DFT results

r2SCAN meta-GGA gives the (11-3) surface of CaTi8O6 (P2/m) a workfunction of 3.26 eV.
r2SCAN meta-GGA gives NaSnB3 (R-3m) a ρ of 3.78 g/cm^3, a formation energy with respect to competing phases of 163 meV per atom and an atomization energy per atom of 4.54 eV per atom.
When Rb2GeO3 (P21/c) is measured, the volume is 19.72 Å³/atom (diffraction). r2SCAN meta-GGA predicts that Rb$_{2}$GeO$_{3}$ (Cmc2$_{1}$) has an atomic volume of 20.1 Å3/atom.
HSE06 hybrid DFT predicts that La$_{4}$Si$_{4}$O$_{5}$N$_{6}$ (P2$_{1}$3) has a calculated band gap E$_{g}$ of 4.82 eV.
r2SCAN meta-GGA gives the (011) surface of Al2HfO5 (Cmcm) an ionization potential of 6.77 eV.
r2SCAN meta-GGA predicts that RbCa$_{2}$La$_{2}$BiFe$_{2}$TiO$_{12}$ (P$\bar{1}$) has a proportion of the equilibrium particle surface occupied by the dominant facet type of 82 %, an equilibrium morphology flatness of 8.41 and a crystal elongation from the Wulff construction of 1.14.
r2SCAN meta-GGA gives the (0001) Zr$_{2}$Pb surface (P6$_{3}$/mmc) a surface energy σ of 1.44 J/m^2.
r2SCAN meta-GGA predicts that LaSc$_{18}$Hf$_{5}$N$_{24}$ (P$\bar{3}$m1) has a calculated band gap E$_{g}$ of 0.00 eV.
r2SCAN meta-GGA predicts that BaZr$_{6}$Pb (Cmcm) has a γ (most stable face and termination) of 0.21 J/m^2 and a WF of the most easily formed facet in its most stable termination of 1.94 eV.
G0W0 with the Bethe-Salpeter equation (from r²SCAN) gives Li$_{5}$AuO$_{4}$ (C2/m) a calculated G0W0+BSE optical gap of 2.82 eV, an energy of the lowest-lying direct excitonic state at the G₀W₀+BSE level of 2.86 eV and a calculated binding energy of the exciton associated with the optical gap of 1.96 eV.
r²SCAN+rVV10 gives the (100) Ba$_{2}$O surface (P4/nmm) a workfunction of 2.19 eV.
a learned potential gives Hf$_{2}$ZrTi$_{2}$Os$_{5}$Ir$_{5}$Al$_{5}$ (C2) (pair: Ir Os) a ML-potential energy change for the most favourable interchange of two atoms (ML-relaxed cells, not DFT-relaxed) of 0.04 eV and an E(lowest other ordering) − E(crystal) from an ML potential (ML-relaxed cells without DFT relaxation, smallest cells only unless clearly negative in another) of 1 meV per atom.
r2SCAN meta-GGA gives tongbaite (Cr$_{3}$C$_{2}$) a highest magnetic moment on any atom of 1.64 μB, a spontaneous magnetization of 0.00 T, a magnitude of the spin polarisation of the Fermi-level density of states of 0.00 % and a magnetic energy difference ΔE = E$_{other}$ − E$_{FM}$ (lowest-energy other order) of -50 meV per magnetic atom.
HSE06 hybrid DFT gives Li2HgCl4 (Fd-3m) a calculated direct band gap of 3.77 eV and a calculated E$_{g}$ (with SOC) of 3.74 eV.
revTPSS gives YHf$_{5}$S$_{8}$ (Cm) an atomic volume of 19.8 Å3/atom.
r2SCAN meta-GGA predicts that Mg$_{3}$B$_{4}$ (Immm) has a magnetic moment per atom of 0.00 μB/atom.